Ca2Ge3O8 [C2/m] by DD-r2SCANH with spin-orbit coupling => theoretical band gap Eg 6.55 eV
Be2SnSiSb4 [I-4] by DFT (r2SCAN) => theoretical band gap Eg 0.23 eV
Sr3CaSn4O12 [Pm] by hybrid DFT (HSE06) => theoretical band gap Eg 3.74 eV
Nb2AsS10 [P21212] by r2SCAN+D4 => theoretical band gap Eg 1.17 eV
Y2BeO4 [Pnma] by DD-RSH-CAM with spin-orbit coupling => theoretical band gap Eg 7.36 eV
B6As [R-3m] by DD-r2SCANH with spin-orbit coupling => theoretical band gap Eg 3.57 eV [experiment: band gap = 3.37 eV (294 K, photoluminescence)]
cubic AgIn5S8 by hybrid DFT (HSE06) => theoretical band gap Eg 0.98 eV [experiment: AgIn5S8 (alloy, Fd-3m): band gap = 1.79 eV (300 K, optical absorption edge)]
AlS [R-3m] by HSE06+D3 => theoretical band gap Eg 1.94 eV
Cu2ZnGeSe2S2 [C2] by hybrid DFT (HSE06) => theoretical band gap Eg 1.22 eV [experiment: Cu2ZnGeSe2S2 (alloy, I-4): band gap = 1.69 eV (film, external quantum efficiency edge)]
ScMoO4 [P-1], spin polarisation off by DFT (r2SCAN) => theoretical band gap Eg 1.00 eV
AgVOF4 [P21/c] by hybrid DFT (HSE06) => theoretical band gap Eg 3.32 eV
LaZnPO [P4/nmm] by hybrid DFT (HSE06) => theoretical band gap Eg 1.43 eV [experiment: band gap = 1.5 eV (approximate)]
PbYCuS3 [Pnma] by hybrid DFT (HSE06) => theoretical band gap Eg 2.49 eV
BaMgF4 [Cmc21] by an optimally tuned hybrid with spin-orbit coupling => theoretical band gap Eg 12.41 eV [experiment: optical gap = 9.5 eV (absorption onset from transmission and excitation spectra)]
Ca2Y2Al4O11 [Cm] by DFT (r2SCAN) => theoretical band gap Eg 4.86 eV
Ba2Ga2O5 [Pbca] by hybrid DFT (HSE06) => theoretical band gap Eg 4.81 eV